Computed values

When Bi5As4S (Immm, orthorhombic) is calculated with PBEsol, the volume per atom is 26.0 Å³ per atom. When K2O (P42/mnm, tetragonal) is calculated with SevenNet-l3i5 (machine-learned potential), the volume per atom is 26.9 Å³ per atom. In the lab, K2O (Fm-3m) shows a volume of 22.22 Å³/atom (diffraction). We ran PBEsol on Ta3SiC (Cmcm, orthorhombic) and found that its N(E) within ~0.2 eV of EF is 0.415 states/eV per atom, its Voigt–Reuss–Hill shear modulus is 133.0 GPa, its E_Hill is 340.1 GPa, its Voigt-Reuss-Hill Poisson ratio ν_VRH is 0.278, its longitudinal sound speed in the polycrystalline material is 5.591 km/s and its transverse sound velocity vt of the polycrystalline aggregate is 3.100 km/s. We ran r2SCAN+rVV10 on TiNi6Ge6 (P6/mmm, hexagonal) and found that its net spin moment is 0.10 μB/atom. When RbNa2TcO4 (I-4, tetragonal) is calculated with PET-OMat-S (machine-learned potential), the incompressibility is 38 GPa. When PtTiNb2S8 (P3m1, trigonal) (pressure: 3 GPa) is calculated with r2SCAN+D3(BJ), the volumetric strain is -5.913 %. When Cu2ZnGeSTe3 (Amm2) (at 6 GPa) is calculated with r2SCAN, the N(E) within ~0.4 eV of EF is 0.258 states/eV per atom. When In7Pb5 (Pmm2, orthorhombic) ((001) plane strained biaxially by +2.25%) is calculated with PET-MAD-S 1.6 (machine-learned potential), the volume per atom is 28.6 Å³ per atom. When CdHgZn2S4 (Pm, monoclinic) is calculated with PBEsol, the volume per atom is 22.0 Å³ per atom. When CuAsN2 (C2, monoclinic) is calculated with PET-MAD-S 1.6 (machine-learned potential), the formation enthalpy is 0.50 eV atom⁻¹. We ran PBEsol on Fe6NiGe (P4/mmm, tetragonal) and found that its N(E) within ~0.2 eV of EF is 0.842 states/eV per atom, its spin polarisation in the vicinity of the Fermi level is -28.23 % and its max. atomic spin moment ms is 2.369 Bohr magnetons. When AlOBr (Pmmn, orthorhombic) is calculated with r2SCAN+D3(BJ), the calculated Eg is 5.00 eV. When Cu4Ga4Se7Te (P3m1, trigonal) is calculated with rev-vdW-DF2, the N(E) within ~0.4 eV of EF is 0.542 states/eV per atom. When rutile SnO2 (P42/mnm) (-2.25% biaxial strain in the (100) plane) is calculated with HSE06, the calculated direct band gap is 3.199 eV, the directional harmonic mean hole mass ⟨1/mh*⟩⁻¹ is 1.479 m0, the strain-induced change in total energy is 11.92 meV atom⁻¹ and the mean in-plane stress σ∥ (positive = tensile) is -6.866 GPa. In experiments on unstrained SnO2 (rutile, P42/mnm), the band gap is 3.7 eV. We ran r2SCAN on Co3Al2 (R-3m, rhombohedral) (-1.6% axial strain in the [0001] direction) and found that its ⟨ε⊥⟩ is 0.195 %. We ran PET-OMAD-S (machine-learned potential) on Cu2Al3 (P-3m1, trigonal) (+1.6% axial strain in the [1-100] direction) and found that its volume per atom is 14.6 Å³ per atom. We ran MS-PBEl on BaCaMnO4 (I4mm) (remark: doubtful) and found that its directional harmonic mean hole mass ⟨1/mh*⟩⁻¹ is 1.439 m0. We ran MS2 on NbW (Cmmm, orthorhombic) and found that its N(E) within ~0.2 eV of EF is 0.618 states/eV per atom and its average band velocity magnitude at EF is 7.549 10⁵ m/s. We ran PBEsol on BaB2GeO6 (R-3, rhombohedral) and found that its Voigt–Reuss–Hill shear modulus is 49.77 GPa, its E_Hill is 131.1 GPa, its elastic stiffness coefficient c11 is 271.1 GPa, its elastic stiffness coefficient c12 is 80.52 GPa and its elastic stiffness coefficient c13 is 85.28 GPa. When N2S3O (Cc) is calculated with rev-vdW-DF2, the formation enthalpy is -0.02 eV atom⁻¹. We ran sX-LDA on Na2AgTl3S6 (C2/m) (+2.25% biaxial strain in the (001) plane, other dimensions held) and found that its calculated direct band gap is 0.879 eV. When Sr2CaGa2As4 (C2/m, monoclinic) (-3.6% biaxial (001) strain at constant perpendicular cell length) is calculated with MACE-MPA-0 (machine-learned potential), the strain-induced change in total energy is 23.61 meV atom⁻¹ and the mean in-plane stress σ∥ (positive = tensile) is -4.452 GPa. We ran PET-OMAD-S (machine-learned potential) on B19 VPt (Pmma) (at 2.5 GPa) and found that its volume per atom is 13.6 Å³ per atom. When VPt (P4/mmm) at ambient pressure is measured, the volume is 14.08 Å³/atom (diffraction). We ran MS-PBEl on Ba6Mo2N6O (R-3) (remark: doubtful: it includes the strain energy of another functional's geometry) and found that its formation enthalpy is -0.93 eV atom⁻¹. We ran r2SCAN+D3(BJ) on NbSSe (P3m1, trigonal) and found that its calculated Eg is 0.00 eV. When CoPtNiSi3 (Pmm2, orthorhombic) is calculated with PBEsol, the formation enthalpy is -0.41 eV atom⁻¹. We ran HSE06+D3 on NO2 (P-1) (at 1.5 GPa) and found that its calculated direct band gap is 4.145 eV. When Cr3B2 (P4/mbm, tetragonal) is calculated with MACE-MPA-0 (machine-learned potential), the Voigt–Reuss–Hill shear modulus is 201.2 GPa, the E_Hill is 495.5 GPa, the elastic stiffness coefficient c11 is 582.2 GPa, the elastic stiffness coefficient c12 is 166.6 GPa, the elastic stiffness coefficient c13 is 198.0 GPa and the elastic stiffness coefficient c33 is 481.4 GPa. When Ni3N (P6322, hexagonal) ((10-10) plane strained biaxially by +3%) is calculated with PBEsol, the N(E) within ~0.2 eV of EF is 0.620 states/eV per atom, the strain-induced change in total energy is 15.81 meV atom⁻¹ and the mean in-plane stress σ∥ (positive = tensile) is 8.682 GPa. When TiTa2Mo4 (C2/m) is calculated with PET-OMAD-S (machine-learned potential), the formation enthalpy is -0.09 eV atom⁻¹. When Sc4C2SbAs (P-6m2) (+1% biaxial strain in the (11-20) plane) is calculated with r2SCAN, the volume per atom is 17.5 Å³ per atom. When PuAl3 (R-3m, rhombohedral) (+1.2% axial strain in the [11-20] direction) is calculated with MACE-MPA-0 (machine-learned potential) (remark: not the ground state), the strain-induced change in total energy is 0.869 meV atom⁻¹ and the applied uniaxial stress (σ > 0 for tension) is 1.173 GPa.